{"compound": "Tl2I3Br", "space_group": "I4mm", "method": "r2SCAN+rVV10", "frequency of the lowest Γ-point optical mode [cm⁻¹]": 20, "highest phonon frequency at Γ with the non-analytical term correction [cm⁻¹]": 169}
{"compound": "LuRuB2", "space_group": "Pnma", "method": "DFT (r2SCAN)", "computed band-gap energy [eV]": 0.0, "experiment": "band gap = 0 eV (orthorhombic LuRuB2 type, a metal, no gap)"}
{"compound": "MgGa2S4", "space_group": "P-3m1", "method": "optB86b-vdW", "net magnetic moment μ [μ_B/atom]": 0.0}
{"compound": "CsK2CuSi4", "space_group": "Ama2", "method": "DFT (r2SCAN)", "volume [Å³/atom]": 31}
{"compound": "cinnabar (HgS)", "method": "r2SCAN+rVV10", "density [g cm⁻³]": 8.11, "energy relative to competing phases [meV/atom]": -158, "cohesive energy per atom [eV/atom]": 2.15, "experiment": "density = 8.12 g/cm³ (cinnabar, 293 K); HgS (phase not stated): cohesive energy = 95 kcal/mol"}
{"compound": "SbF3", "space_group": "Ama2", "method": "hybrid DFT (HSE06)", "computed band-gap energy [eV]": 5.8, "experiment": "optical gap = 4.3 eV (UV-vis-NIR absorption edge)"}
{"compound": "Si10N13", "space_group": "P-6", "method": "r2SCAN+rVV10", "computed Kane energy EP of the lowest direct interband transition [eV]": 0.07}
{"compound": "chalcopyrite CaGeN2", "system": "start: r²SCAN", "method": "GW (G0W0 from r2SCAN)", "computed band-gap energy [eV]": 4.3}
{"compound": "ZrNI", "space_group": "R-3m", "method": "hybrid DFT (HSE06)", "computed smallest direct gap [eV]": 2.76}
{"compound": "Tl3SbO4", "space_group": "P63", "method": "DFT (r2SCAN)", "volume [Å³/atom]": 24}
{"compound": "ScIrGe", "space_group": "Pnma", "method": "r2SCAN+rVV10", "density [g cm⁻³]": 10.39, "energy relative to competing phases [meV/atom]": -72, "cohesive energy per atom [eV/atom]": 6.33, "DOS(EF) [per eV per atom]": 0.24}
{"compound": "Li3PO2S2", "space_group": "P21/c", "system": "gap: G0W0", "method": "the Bethe-Salpeter equation (on r2SCAN's bands, from G0W0's gap)", "computed excitation energy of the lowest bright exciton (using the G0W0 quasiparticle gap) [eV]": 5.23}
{"compound": "InHS2", "space_group": "Pmn21", "method": "DFT (r2SCAN)", "volume [Å³/atom]": 20}
{"compound": "HgSi2O4", "space_group": "F-43m", "method": "hybrid DFT (HSE06)", "computed smallest direct gap [eV]": 5.04}
{"compound": "GaTeCl", "space_group": "Pnnm", "system": "gap: own, wavelength: 589, thickness: 500", "method": "r2SCAN+rVV10 with independent particles and r2SCAN+rVV10's gap, at 589 nm", "refractive index at 589 nm (for photon energies below the direct gap)": 2.76, "birefringence at 589 nm (if below the direct band gap)": 0.486}
{"compound": "TaN", "space_group": "P63/mmc", "method": "DFT (r2SCAN)", "density [g cm⁻³]": 15.21, "cohesive energy per atom [eV/atom]": 7.43, "DOS(EF) [per eV per atom]": 0.377, "experiment": "TaN (hexagonal, P-62m): cohesive energy = 7.8 eV per atom (atomization enthalpy at 298 K, thermochemical cycle); TaN (phase not stated): density = 13800 kg/m³"}